{"formula": "Ge₄LaSr", "sg": "#119", "xc": "DFT-HSE06", "calculated Eg [eV]": 0.00}
{"formula": "Cd₂S₅SeTe₂Zn₆", "sg": "#8", "xc": "DFT-PBEsol", "formation energy [eV/atom]": -0.60}
{"formula": "Ga4PAs2Sb", "sg": "Amm2", "case": "neutral Ga vacancy (next to 2 As and 2 Sb), 32-atom cell", "xc": "DFT (LDA)", "calculated energy separation between the highest filled and lowest empty states [eV]": 0.000}
{"formula": "Ge₄Si₆W₅", "sg": "#107", "xc": "DFT-r2SCAN", "incompressibility [GPa]": 215}
{"formula": "Ga₆Ni₄Y", "sg": "#187", "case": "neutral vacant nickel site (VNi) (8-fold site), 33-site supercell", "xc": "DFT-PBEsol", "density of states N(E) averaged over approximately EF ± 0.4 eV [states/eV per atom]": 0.395}
{"formula": "AgBaLaS₃", "sg": "#12", "case": "neutral barium-on-lanthanum antisite (BaLa), 36-atom simulation cell, with respect to the elemental phases", "xc": "DFT-PBEsol", "E_form [eV]": 1.97}
{"formula": "Bi₃SbSc₄", "sg": "#13", "case": "(010) surface plane, thickness t = 8.3 Å", "xc": "DFT (LDA)", "density of states N(E) averaged over approximately EF ± 0.2 eV [states/eV per atom]": 0.431}
{"formula": "As₄CoFeRh₂", "sg": "#9", "xc": "DFT (LDA)", "remark": "doubtful: it includes the strain energy of another functional's geometry", "energy of mixing ΔE_mix (reference states: CoRhAs₂ and FeRhAs₂, both in space group Pmn21) [meV per atom]": -6.571}
{"formula": "CoCrMnSi", "sg": "#216", "case": "(110) surface plane, thickness t = 4.0 Å", "xc": "PBEsol+DMFT", "largest long-lived d-shell local moment in the paramagnetic state [μ_B]": 3.452, "instantaneous d-shell moment (maximum over sites) [μ_B]": 3.632}
{"formula": "CsScCdCl6", "sg": "P312", "xc": "MS-PBEl", "average electron effective mass [m_e]": 1.81}
{"formula": "tungsten sulfoselenide (WSeS)", "sg": "#8", "xc": "GFN1-xTB (tight binding)", "remark": "doubtful: it relaxed to a cell whose proportions differ from the given one's by over 8%", "Voigt–Reuss–Hill shear modulus [GPa]": 40.16, "E_VRH [GPa]": 98.23, "energy of mixing ΔE_mix (reference states: WS₂ and WSe₂, both in space group R3m) [meV per atom]": -21.49, "Poisson's ratio from the Hill-averaged bulk and shear moduli": 0.223}
{"formula": "CaIrO3", "sg": "Cmcm", "expt.": "volume = 11.34 Å³/atom (298 K, diffraction)", "xc": "DFT-r2SCAN", "mean atomic volume [Å3/atom]": 11.4}
{"formula": "FrInO₂", "sg": "#122", "case": "neutral vacant indium site (VIn), 32-site supercell", "xc": "DFT-HSE06", "remark": "doubtful", "calculated largest gap near EF [eV]": 1.489}
{"formula": "SiBi4Se7", "sg": "P-3m1", "case": "Ge substituting for Bi (site 1 of 2), 1 in 12", "xc": "DFT-HSE06", "remark": "doubtful", "calculated largest gap near EF [eV]": 0.434, "net μ_spin per cell [μ_B]": 1}
{"formula": "In₂N₄SiZn", "sg": "#42", "xc": "DFT-HSE06", "calculated Eg [eV]": 2.14}
{"formula": "Fe₅Ge₃", "sg": "#15", "expt.": "Fe5Ge3 (B8_2, P63/mmc): ordered moment = 1.9 μB (for Fe, 0 K, 2d site)", "xc": "DFT-r2SCAN", "density of states N(E) averaged over approximately EF ± 0.4 eV [states/eV per atom]": 0.525, "spin polarization around the Fermi energy [%]": -37.88, "maximum site-projected spin moment [μ_B]": 2.708}